DFT results

formula, symmetry, case, functional, remark, result, measured
La₂ScAlSe₆, "Fm3̄m, cubic", -, AM05, -, direction-averaged hole mass mh (harmonic mean) 0.407 m₀, -
NaCuC₂, "P4/mmm, tetragonal", -, r²SCAN, -, direction-averaged hole mass mh (harmonic mean) 1.607 m₀; median optical transition energy 4.192 eV, -
Ba₂Au₄Sn₂SeS₅Te₂, "P1, triclinic", lattice parameters set to Ba₂Ag₄Sn₂SeS₅Te₂ values, GGA-PBEsol, -, direction-averaged hole mass mh (harmonic mean) 1.060 m₀, -
C4Br2F6Te, C2/c, on the lattice of C4Cl2F6Te, SG4, -, direction-averaged hole mass mh (harmonic mean) 2.001 m₀, -
ZrTeSe4, C2/m, +1.5% biaxial strain in the (100) plane, v2-sregTM, -, direction-averaged hole mass mh (harmonic mean) 0.203 m₀, -
La₄SiGeBr₄, "P2/m, monoclinic", strained +3.6% in shear between [100] and [010], EV93, doubtful, direction-averaged hole mass mh (harmonic mean) 0.991 m₀, -
γ-GaSe, R3m, +0.5% uniaxial strain along [11-20], r2SCAN+D3(BJ), -, direction-averaged hole mass mh (harmonic mean) 0.311 m₀; strain energy per atom 0.156 meV/atom; applied uniaxial stress (σ > 0 for tension) 0.472 GPa, "GaSe (phase not stated): hole mass 0.5 m_e (density-of-states, approximate value, p-type, Hall constant)"
C22H8S6, P-1, at 1 GPa, rVV10, -, direction-averaged hole mass mh (harmonic mean) 2.449 m₀, -
CdZrF6, Cmme, -, LDA, -, direction-averaged hole mass mh (harmonic mean) 2.367 m₀, -
AuGaSTe, "Cc, monoclinic", -, GGA-PBEsol, -, direction-averaged hole mass mh (harmonic mean) 0.508 m₀, -
silicon dioxide, "P6₃22, hexagonal", under uniaxial strain of -1.6% in the [0001] direction, r²SCAN, -, direction-averaged hole mass mh (harmonic mean) 1.645 m₀; strain energy per atom 2.975 meV/atom; applied uniaxial stress (σ > 0 for tension) -3.666 GPa, -
NaCdI₃, "R3̄, rhombohedral", (0001) plane strained biaxially by -2%, vdW-DF2, -, direction-averaged hole mass mh (harmonic mean) 1.053 m₀; strain energy per atom 3.125 meV/atom; ⟨σ∥⟩ (tension positive) -0.576 GPa, -
Cs₂MoOBr₅, "I4mm, tetragonal", -, r²SCAN, -, direction-averaged hole mass mh (harmonic mean) 2.420 m₀; maximum local spin moment 0.880 μB, -
Sc6WO12, R-3, -1% uniaxial strain along [1-100], GGA-PBEsol, -, direction-averaged hole mass mh (harmonic mean) 1.102 m₀; strain energy per atom 0.668 meV/atom; applied uniaxial stress (σ > 0 for tension) -1.718 GPa, -
C₁₂H₁₀P₂Te₂, "P1, triclinic", -, rVV10, doubtful: it relaxed to a cell whose proportions differ from the given one's by over 8%, direction-averaged hole mass mh (harmonic mean) 0.967 m₀, -
copper manganese tin sulfide, "Fmm2, orthorhombic", -, HISS, -, direction-averaged hole mass mh (harmonic mean) 0.533 m₀; maximum local spin moment 4.519 μB, "Cu2MnSnS4 (I-42m): ordered moment 4.28 μB (single crystal, for Mn, 2 K, single-crystal neutron diffraction)"
Na₂SnTe₃, "Cmc2₁, orthorhombic", -, r²SCAN, -, direction-averaged hole mass mh (harmonic mean) 0.447 m₀, -
CaCu₃InS₄, "Ama2, orthorhombic", -, AM05, -, direction-averaged hole mass mh (harmonic mean) 0.710 m₀, -
TiSi2O6, C2, "+3.6% uniaxial strain along [010], other dimensions held", LDA, doubtful, direction-averaged hole mass mh (harmonic mean) 2.437 m₀, -
Y₆ScAlN₈, "P2/m, monoclinic", -, r2SCAN-L, -, direction-averaged hole mass mh (harmonic mean) 0.410 m₀; median optical transition energy 4.400 eV, -
Lu₃Cu₃SeS₅, "P31m, trigonal", strained +4.5% in shear between [11̄00] and [112̄0], r2SCAN+D4, -, direction-averaged hole mass mh (harmonic mean) 0.495 m₀; strain energy per atom 5.915 meV/atom; τ_shear 2.141 GPa, -
C₇H₇ClO₄, "P1̄, triclinic", under an applied pressure of 0.5 GPa, r2SCAN+D3(BJ), doubtful: two programs disagree under rVV10, direction-averaged hole mass mh (harmonic mean) 4.402 m₀, -
HBr phase III, Cmc21, +2.4% biaxial strain in the (001) plane, r²SCAN, -, direction-averaged hole mass mh (harmonic mean) 1.293 m₀, -
Ca₄SbBr₅, "C2/m, monoclinic", under uniaxial strain of +1.5% in the [010] direction, GGA-PBEsol, -, direction-averaged hole mass mh (harmonic mean) 0.523 m₀; strain energy per atom 0.875 meV/atom; applied uniaxial stress (σ > 0 for tension) 0.575 GPa, -
NiAs-type magnesium telluride, -, under uniaxial strain of +1% in the [112̄0] direction, GGA-PBEsol, -, direction-averaged hole mass mh (harmonic mean) 0.288 m₀; strain energy per atom 0.472 meV/atom; applied uniaxial stress (σ > 0 for tension) 0.592 GPa, -
SrCa2In4O9, R32, -, GGA-PBEsol, doubtful, direction-averaged hole mass mh (harmonic mean) 1.937 m₀, -
Ca₂HfTiO₆, "I4/m, tetragonal", under an applied pressure of 6 GPa, HSE, doubtful, direction-averaged hole mass mh (harmonic mean) 0.702 m₀, -
SnSi₅, "R32, rhombohedral", -, r²SCAN, -, direction-averaged hole mass mh (harmonic mean) 0.236 m₀; Hill shear modulus 57.71 GPa; modulus of elasticity (Hill average) 140.7 GPa; stiffness matrix element C11 170.7 GPa; stiffness matrix element C12 47.78 GPa, -
ordered Si₀.₅Ge₀.₅S₂, "I4̄, tetragonal", "under biaxial strain of -3% in the (100) plane, other dimensions fixed", MS1, doubtful, direction-averaged hole mass mh (harmonic mean) 1.144 m₀, -
GeSi₅, "C222, orthorhombic", (001) plane strained biaxially by -1.5%, rSCAN, -, direction-averaged hole mass mh (harmonic mean) 0.199 m₀; strain energy per atom 5.303 meV/atom; ⟨σ∥⟩ (tension positive) -2.812 GPa, -
SrSbS₄, "P1̄, triclinic", (001) plane strained biaxially by +1.5%, r²SCAN, -, direction-averaged hole mass mh (harmonic mean) 1.351 m₀; strain energy per atom 1.142 meV/atom; ⟨σ∥⟩ (tension positive) 0.482 GPa, -
antimony(V) chloride, "P2₁/c, monoclinic", under an applied pressure of 2 GPa, rVV10, -, direction-averaged hole mass mh (harmonic mean) 2.231 m₀, -